First-principles data

compound  space group  experiment  theory  remark  result
Hf2SSe3  P3m1  Hf2SSe3 (alloy, P-3m1): band gap 1.35 eV (300 K, optical absorption edge)  rSCAN  -  calculated widest gap near the Fermi level 0.615 eV; calculated gap between filled and empty levels 0.615 eV
SrYTiB2O7  R3  -  revTPSS  doubtful: it includes the strain energy of another functional's geometry  energy of mixing from SrTi2B2O7 and SrY2B2O7 in the R32 structure 10.40 meV/atom